PBE+D3(BJ) gives the (010) facet of beta-NaFeO2-type magnesium silicon nitride (d_slab = 9.7 Å) a CBM depth below vacuum of 2.69 eV.

HSE predicts that the (11-20) facet of 2H-aluminum phosphide (d_slab = 3.9 Å) has a CBM depth below vacuum of 3.47 eV.

r²SCAN predicts that a 2D sheet of BiSbSeTe2 [No. 160] (3-layer-thick film) has an electron effective mass of 0.10 m_0.

HSEsol predicts that a neutral tin antisite on the silicon site (SnSi) (site 6 of 9) in SnSi9 [No. 8] (supercell size: 30 atoms) has a calculated largest eigenvalue gap in the neighborhood of the Fermi level of 0.431 eV and a calculated energy gap between occupied and unoccupied states of 0.431 eV.

r²SCAN gives TaHfSi4 [No. 12] an electronic density of states near the Fermi level (within about 0.4 eV) of 0.362 states/eV per atom.

GGA-PBE predicts that CaHgP [P-62m] has a lattice constant a of 7.587 Å, a unit-cell edge length c of 4.184 Å, a theoretical density of 6.487 g cm⁻³, a nearest-neighbor distance averaged over all atoms of 2.923 Å and an average nearest-neighbor distance around P (CN = 9) of 2.997 Å.

HSE06@PBE predicts that SnGeSe2 [Pmc21] has a calculated minimum vertical band gap of 1.432 eV.

SevenNet-0 (machine-learned potential) gives BiPO4 (bismuth phosphate) [No. 63] an average volume per atom of 13.8 Å^3/atom. When BiPO4 (P21/m) is measured, the volume is 13.44 Å³/atom (diffraction).

GGA-PBEsol gives the (001) surface of CrF2 [P21/c] (7.1 Å film) a net magnetization of 1.33 μ_B/atom.

r²SCAN predicts that a manganese dopant on a molybdenum site (MnMo) in MoTa [No. 65] (25% Mn substitution) has an electronic density of states near the Fermi level (within about 0.4 eV) of 0.639 states/eV per atom.

GGA-PBE gives a neutral tungsten vacancy (Vac_W) in VWN2 [No. 194] (supercell size: 32 atoms) an average displacement of first-nearest-neighbor atoms away from the defect site of -0.004 Å and a largest host-atom relaxation distance of 0.093 Å.

r²SCAN+D3(BJ) predicts that a phosphorus dopant on a tellurium site (PTe) in Sb2Se2Te [No. 160] (1 out of 7) has a substitution energy E_sub of 0.99 eV.

PBEsol+U gives perovskite RbMnF3 [Pm-3m] (remark: not the ground state) a net magnetization of 1.00 μ_B/atom.

GGA-PBE predicts that VInO3 [No. 155] has a formation enthalpy of -1.81 eV per atom.

EAM (force field) predicts that Al3Ag [No. 12] has an average volume per atom of 16.7 Å^3/atom.

GGA-PBE gives IrTiSi2 [No. 31] an electronic density of states near the Fermi level (within about 0.2 eV) of 0.532 states/eV per atom.

GGA-PBE predicts that the (010) facet of LuTaO4 (lutetium tantalate) [No. 7] (d_slab = 5.1 Å) has a nearest-neighbor distance averaged over all atoms of 1.953 Å, a film thickness measured between the outermost atomic centers of 4.369 Å and a minimum atomic pair distance r_min of 1.842 Å.

rSCAN predicts that the (010) surface of WMoSi4 [P21/m] (6.8 Å film) (remark: doubtful: it includes the strain energy of another functional's geometry) has a surface formation energy of 2.30 J/m2.

HSE gives a 2D sheet of Sb8Se6Te3S3 (remark: doubtful: it includes the strain energy of another functional's geometry) a mixing energy relative to isostructural Sb4Se3Te3 and Sb4Se3S3 sheets of 2.797 meV/atom.

r²SCAN predicts that the (11-20) surface of MgZnSe2 [P3m1] (6.2 Å film) has a nearest-neighbor distance averaged over all atoms of 2.435 Å, a film thickness measured between the outermost atomic centers of 4.458 Å and a minimum atomic pair distance r_min of 2.366 Å.

vdW-DF2 gives the (10-10) facet of MnSb (manganese antimonide) [No. 194] (d_slab = 13.8 Å) a net magnetization of 1.56 μ_B/atom.

PBE+D3(BJ) gives Bi4Te3 [No. 12] an average volume per atom of 33.9 Å^3/atom. Measurements on Bi4Te3 (R-3m) find a volume of 34.22 Å³/atom (diffraction).

PET-OMat-S (machine-learned potential) gives galena (PbS) [Fm-3m] an average volume per atom of 27.0 Å^3/atom. Experimentally, it has a volume of 25.91 Å³/atom (150 K, diffraction).

r²SCAN gives PdPtSi2 [No. 26] an electronic density of states near the Fermi level (within about 0.2 eV) of 0.225 states/eV per atom.